DFT results

- orthorhombic Ca2Si: vdW-DF-cx magnetic moment 0.00 μB/atom
- monoclinic SrCaLaBiO6 in Pc: HSE06, on the structure from r2SCANh electronic permittivity in HSE06 3.90
- Mg2Zr5O12 in P-1: r2SCAN+rVV10 bulk modulus 184 GPa
- monoclinic Cu3AsSe3S in Cm: r2SCAN formation energy -0.21 eV/atom
- orthorhombic LaYO3 in Ibca: HSE06 formation energy -3.59 eV/atom
- MnO2 in Fd-3m: r2SCAN+U largest atomic moment 2.70 μB, lead of parallel spins over the best other order 5 meV per magnetic atom [experiment: MnO2 (P42/mnm): ordered moment 2.34 μB (for Mn)]
- YThAs2 in R-3m: r2SCAN+rVV10 magnetic moment 0.00 μB/atom
- tetragonal U2IrC2 in I4/mmm: r2SCAN volume 15.3 Å³/atom [experiment: volume 15.12 Å³/atom (diffraction)]
- tetragonal Nb5Ga3 in I4/mcm, (112) surface: PBEsol work function 3.88 eV
- KMnTe2 in I-4m2, (110) surface: r2SCAN surface energy 0.08 J/m2
- tetragonal PrScGe in I4/mmm: r2SCAN formation energy -0.83 eV/atom
- Nb2AlC MAX phase in P63/mmc: r2SCAN phonon-limited resistivity at 300 K along the best direction in r2SCAN 11.88 μΩ cm
- alpha-LiBi: r2SCAN+rVV10 calculated band gap 0.00 eV [experiment: band gap 0 eV (a metal, no gap)]
- hexagonal WS2 in P63/mmc: the Bethe-Salpeter equation for an X-ray absorption spectrum (on r2SCAN's bands) cross-section at the first peak of the S K edge by the Bethe-Salpeter equation 0.40 Mb
- monoclinic Ba8In8O19 in Cm: PBE0 static dielectric constant 16.1
- orthorhombic SiSe in Cmc21, temperature: 600, bands: hse06, carriers: holes, doping: 19: AMSET (r2SCAN's bands fitted to HSE06's, with spin-orbit coupling) mobility of holes at 600 K by AMSET 18 cm²/(V s), mobility of holes at 600 K by AMSET along the second-best axis 8 cm²/(V s), share of polar phonons in the pure crystal's scattering of holes at 600 K 94 %, rate at which polar phonons scatter holes in the pure crystal at 600 K 140.4 per ps, mobility with 10¹⁹ holes per cm³ at 600 K by AMSET 28 cm²/(V s), conductivity with 10¹⁹ holes per cm³ at 600 K by AMSET 45 S/cm